Computed values

Sr2RhPtSi2 (P-4m2), in the Sr2RhCoSi2 lattice; SCAN; density of states within about 0.2 eV of the Fermi level 0.321 states/eV per atom
LaPd (P6_3/mmc); DFT (r2SCAN); density of states within about 0.2 eV of the Fermi level 0.671 states/eV per atom; mean Fermi velocity 4.522 10⁵ m/s
Ni4AuIn (C2/m), at 7.5 GPa; DFT (r2SCAN); density of states within about 0.2 eV of the Fermi level 1.101 states/eV per atom
NpAl3 (Pm-3m), +4.5% uniaxial deformation along [110]; DFT (PBEsol) (remark: not the ground state); density of states within about 0.2 eV of the Fermi level 1.852 states/eV per atom; mean Fermi velocity 1.264 10⁵ m/s; spin polarisation near the Fermi level 70.87 %; largest spin moment on one atom 3.335 μB; energy relative to the unstrained cell 15.16 meV/atom; uniaxial stress, positive in tension 5.296 GPa [lab value: NpAl3 (Pm-3m): ordered moment 1.3 μB (for Np, roughly, at a low temperature, by neutron diffraction and Mössbauer spectroscopy, on a polycrystal)]
AgInGa5 (P4/mmm), under biaxial strain of -2.4% in the (110) plane; hybrid DFT (HSE06); density of states within about 0.2 eV of the Fermi level 0.263 states/eV per atom; energy relative to the unstrained cell 1.489 meV/atom; mean in-plane stress, positive in tension -0.921 GPa
Y3PdNiCuSi3 (P-6), under biaxial strain of -1.2% in the (0001) plane; HISS; density of states within about 0.2 eV of the Fermi level 0.217 states/eV per atom; energy relative to the unstrained cell 2.509 meV/atom; mean in-plane stress, positive in tension -1.905 GPa
MoW6Al (R-3m); hybrid DFT (HSE06); density of states within about 0.2 eV of the Fermi level 0.371 states/eV per atom; shear modulus (Hill average) 136.2 GPa; Young's modulus (Hill average) 353.9 GPa; elastic constant C11 490.0 GPa; elastic constant C12 213.6 GPa; elastic constant C13 180.9 GPa
quaternary Heusler CrFeCoGe (F-43m), under biaxial strain of +1.6% in the (001) plane; HSE12s; density of states within about 0.2 eV of the Fermi level 0.432 states/eV per atom; spin polarisation near the Fermi level -28.99 %; largest spin moment on one atom 2.889 μB
PbCd2SnSe4 (Pmmm); mBEEF; density of states within about 0.2 eV of the Fermi level 0.142 states/eV per atom
Y2WMoSn2C (Cm); SOGGA; density of states within about 0.2 eV of the Fermi level 0.368 states/eV per atom
ReSnS2Se2 (P-3m1); rVV10; density of states within about 0.2 eV of the Fermi level 0.552 states/eV per atom; spin polarisation near the Fermi level 58.66 %; largest spin moment on one atom 0.753 μB
C15 ScNi2, at 10 GPa; r²SCAN+rVV10; density of states within about 0.2 eV of the Fermi level 0.611 states/eV per atom
χ-WCo3, under biaxial strain of +1.2% in the (0001) plane; MS-PBEl; density of states within about 0.2 eV of the Fermi level 0.651 states/eV per atom; spin polarisation near the Fermi level 5.07 %; largest spin moment on one atom 0.484 μB
HgAt (Fm-3m); DFT-LDA; density of states within about 0.2 eV of the Fermi level 0.655 states/eV per atom; mean Fermi velocity 6.670 10⁵ m/s
Mn4GaAlN2 (P-6m2), in the Ti4GaAlN2 lattice; DFT (PBEsol); density of states within about 0.2 eV of the Fermi level 0.816 states/eV per atom; spin polarisation near the Fermi level -26.30 %; largest spin moment on one atom 2.263 μB
URuSb2 (P4/nmm); DFT (PBEsol); density of states within about 0.2 eV of the Fermi level 1.565 states/eV per atom; spin polarisation near the Fermi level 60.53 %; largest spin moment on one atom 1.220 μB
P4Te3 (R-3m); DFT (PBEsol) (remark: doubtful: it relaxed to a cell whose proportions differ from the given one's by over 8%); density of states within about 0.2 eV of the Fermi level 0.192 states/eV per atom; shear modulus (Hill average) 41.19 GPa; Young's modulus (Hill average) 102.3 GPa; elastic constant C11 124.2 GPa; elastic constant C12 49.93 GPa; elastic constant C13 42.63 GPa
Fe3CoMnNi (P4mm), biaxially strained by +1.6% in the (001) plane, cell otherwise fixed; PBEsol+SOC; density of states within about 0.2 eV of the Fermi level 1.327 states/eV per atom; largest spin moment on one atom 2.776 μB; largest orbital moment on one atom, in size 0.070 μB
SnHgS2 (R-3m), at 1.5 GPa; r²SCAN+rVV10; density of states within about 0.2 eV of the Fermi level 0.335 states/eV per atom; mean Fermi velocity 5.594 10⁵ m/s
NbIr2Al5 (I4/mmm); DFT (r2SCAN); density of states within about 0.2 eV of the Fermi level 0.105 states/eV per atom; shear modulus (Hill average) 109.8 GPa; Young's modulus (Hill average) 270.7 GPa; elastic constant C11 318.7 GPa; elastic constant C12 109.6 GPa; elastic constant C13 102.7 GPa
Nb2AlC (P6_3/mmc), in the Zr2AlC lattice; WC; density of states within about 0.2 eV of the Fermi level 0.499 states/eV per atom
WPd8 (I4/mmm); DFT (r2SCAN); density of states within about 0.2 eV of the Fermi level 0.701 states/eV per atom
antiperovskite Mn4N; DFT (PBEsol); density of states within about 0.2 eV of the Fermi level 0.958 states/eV per atom; spin polarisation near the Fermi level 59.90 %; shear modulus (Hill average) 158.6 GPa; Young's modulus (Hill average) 391.2 GPa; elastic constant C11 493.6 GPa; elastic constant C12 119.9 GPa
MgY2S3 (P-3m1); TM; density of states within about 0.2 eV of the Fermi level 0.275 states/eV per atom